Computed values

1. AlGaO3 [R3c], (11-20) surface, 9.8 Å film: PBEsol calculated minimum direct energy gap 2.282 eV; vs experimental value: AlGaO3 (alloy, R-3c): band gap 6.45 eV (film, XPS energy-loss onset)